When monoclinic Ba4InI3 (100) [#13] is calculated with r2SCAN+rVV10, the surface formation energy is 0.38 J m⁻².
We ran r²SCAN on hexagonal LaScCu4 (10-12) [#191] and found that its adsorption energy of the undissociated CH4 molecule with the r²SCAN meta-GGA is -0.17 eV.
We ran r²SCAN on AlB2-type chromium diboride and found that its modulus of rigidity is 198 GPa and its tensile modulus is 460 GPa. When it is measured, the shear modulus is 175 GPa (single crystal, 300 K, rectangular parallelepiped resonance) and the Young's modulus is 540 GPa.
When cubic Lu2CdO4 [#227] is calculated with r²SCAN, the modulus of rigidity is 56 GPa and the tensile modulus is 147 GPa.
When Y15FeO16(O2)8 [Cm] is calculated with PBE0 (remark: the magnetic order is undecided), the net spin moment is 0.10 Bohr magnetons per atom.
We ran HSE06 on BaMg2O3 [Immm] and found that its cell volume per atom is 13.2 Å³/atom.
When monoclinic Ag2NiO2 [#12] is calculated with r2SCAN+rVV10, the E_f is -0.65 eV/atom.
We ran r2SCAN, against HSE06's band edges on Sb substituting for Sn (Sb_Sn) in tetragonal Be2SnSiAs4 [#82] and found that its donor energy level below the bottom of the conduction band is 0.17 eV, its distance of the deepest charge transition level from the closer band edge is 0.17 eV, its defect emission peak energy is 1.05 eV and its classical energy barrier to non-radiative capture at the defect is 2.98 eV.
We ran r²SCAN on L21 Ni2ZrIn and found that its modulus of rigidity is 59 GPa and its tensile modulus is 157 GPa.
We ran r²SCAN on the (11-1) surface of Fe2Co13 [C2/m] and found that its surface formation energy is 2.73 J m⁻².
We ran PBEsol on alpha-Ta5Si3 [I4/mcm] and found that its cell volume per atom is 15.6 Å³/atom. In experiments on Ta5Si3 (I4/mcm), the volume is 15.76 Å³/atom (diffraction).
We ran HSE06 on orthorhombic SrZr2O5 [#62] (carriers: electrons, level: amset-hse06, length: 16, thickness: 5, oxide: 1, gates: 2, supply: 0.7, off: -8) and found that its inverse subthreshold slope of the n-channel FET is 75 mV per decade, its n-channel DIBL coefficient is 81 mV/V, its channel electron mobility in the transport direction is 7.6 cm²/(V s) and its 1/τ_POP of channel electrons is 197.8 per ps.